DFT results

DFT-PBEsol predicts that SnCa2O4 [Pbam] has a longest Ca bond length in the first coordination shell of 2.765 Å.

r2SCAN+rVV10 predicts that CdI2-type FeCl2 has a net magnetization of 1.33 Bohr magnetons per atom. As measured, FeCl2 (R-3m) has a saturation moment per atom of 1.467 μB (single crystal, in a saturating field, 4.2 K, saturation magnetisation above the metamagnetic transition).

DFT-PBE gives MoNiP2 [P6_3/mmc] (+2.4% uniaxial strain along [0001]) (remark: without LO-TO splitting) a top zone-centre optical mode of 380 cm-1.

DFT-PBEsol predicts that CoWHf [Fmmm] (-0.75% biaxial strain in the (100) plane) has a cell volume per atom of 15.0 Å³ per atom.

WC predicts that WC-type NbN has a total DOS at the Fermi energy of 0.113 states/eV per atom.

vdW-DF gives NiWO4 [P2/c] (spins alternating (001) planes) a highest spin magnetic moment among all atomic sites of 1.557 μB and a total energy minus that of the run with ferromagnetic starting moments of -10.88 meV per Ni atom. Experiment gives NiWO4 (P2/c) an ordered moment of 2.25 μB (for Ni, by neutron diffraction, on a single crystal).

DFT-r2SCAN gives Mg3S2Te [P3m1] an average electron effective mass of 0.26 m0.

DFT-PBEsol predicts that PtCoGe2 [P2_1] has a calculated electronic band gap of 0.00 eV.